Computed values

According to PBE+U+D3(BJ), a (100)-oriented surface of HgZn₂Mg₃O₆ [#5] (9.8 Å thick film) has a surface energy of 1.33 J/m2.
According to GGA-PBE, a (001)-oriented film of ZnLi (thickness of about 7 Å, with substitution of the outermost Li by Ag) has a work function of 4.09 eV.
According to PET-OMat-S (machine-learned potential), AlIn₂BSb₂As₂ [#35] has a volume of 26.5 Å³/atom.
According to HSEsol, the (010) surface of Pb2ZrTiO6 [Amm2] (16.0 Å film) has a calculated smallest direct gap of 3.418 eV.
At the r²SCAN level, a V_{Mo}[0] center (site 2 of 2) in MoTiN₂ [#156] (32-atom host supercell, chemical potentials taken from the elemental phases) shows a defect formation energy of 0.92 eV.
At the GGA-PBE level, a V_{Ga}[0] center (site 3 of 3) in GaInN₂ [#156] (calculated in a cell of 36 atoms) shows a net spin moment of the cell of 2.996 μB and a largest spin moment on one atom of 0.465 μB.
According to revPBE, a (111)-oriented surface of In₂Pt [#225] (14.9 Å thick film) has a density of states within about 0.2 eV of the Fermi level of 0.467 states/eV per atom.
According to GGA-PBEsol, NiPdSi₂ [#25] has a volume of 12.7 Å³/atom.
According to GGA-PBEsol, a V_{Mg}[0] center (4-fold site) in Mg₃Pb₂As₂O₂ [#139] (36-atom host supercell, chemical potentials taken from the elemental phases) has a defect formation energy of 5.30 eV.
At the SevenNet-l3i5 (machine-learned potential) level, SiC [P21] shows a volume of 10.9 Å³/atom. As measured, SiC (R3m) has a volume of 10.33 Å³/atom (diffraction).
According to GGA-PBEsol, C14 Laves phase KAu2 [P63/mmc] (remark: doubtful: it includes the strain energy of another functional's geometry) has an energy of formation of -0.22 eV/atom.
At the GGA-PBEsol level, a (001)-oriented surface of fcc Co (10.4 Å thick film) shows a surface energy of 2.97 J/m2. Measurements on Co (Fm-3m) find a mean surface energy of 1.95 J/m² (solid-vapour, near melting point).
According to GGA-PBE, a Hᵢ[0] center in NbTaK₂O₆ [#123] (calculated in a cell of 30 atoms) (remark: doubtful: the moment doesn't fit the electron count, so bands are partly filled on this k-mesh) has a net spin moment of the cell of 0.603 μB and a largest spin moment on one atom of 0.227 μB.
According to GGA-PBEsol, a Cd_{Sn} center (site 4 of 4) in Sn₂CuAg₅ [#6] (25% Cd doping) has a density of states within about 0.4 eV of the Fermi level of 0.292 states/eV per atom.
According to vdW-DF-cx, a neutral O vacancy (next to 2 Nb) in CsNbWO6 [Imma] (36-atom cell) has a calculated widest gap near the Fermi level of 2.346 eV and a calculated gap between filled and empty levels of 0.000 eV. When undoped CsNbWO6 (alloy, Fd-3m) is measured, the band gap is 3.5 eV (diffuse reflectance).
At the revTPSS level, a (010)-oriented surface of Ga₃In₂As₄Sb [#8] (6.3 Å thick film) shows a calculated band gap of 0.23 eV.